Formula	Space group	Case	Method	Average volume per atom [Å³ per atom]	experimental value
Ge4ScSn3	Pm-3m, No. 221	-	DFT (PBE)	23.8	-
ordered Ga0.5Al0.5N	P3m1, No. 156	-	PET-MAD-S 1.6 (machine-learned potential)	10.9	-
anatase hafnium oxide	-	-	PET-OMAD-S (machine-learned potential)	13.8	HfO2 (P21/c): volume 11.53 Å³/atom (diffraction)
WMoTe4	P-6m2	at 3 GPa	rev-vdW-DF2	23.9	-
Li2PdSe2	Immm	-	DFT (PBEsol)	20.7	-
CoGe2Pt3Si2	Pm, No. 6	-	MACE-MPA-0 (machine-learned potential)	15.1	-
ordered Sn0.5Ge2.5N4	Pm, No. 6	(001) biaxial strain, ε = +2.4%	PET-OMat-S (machine-learned potential)	13.8	-
α-Ti	P63/mmc	-	EAM (force field)	17.9	volume 17.66 Å³/atom (diffraction)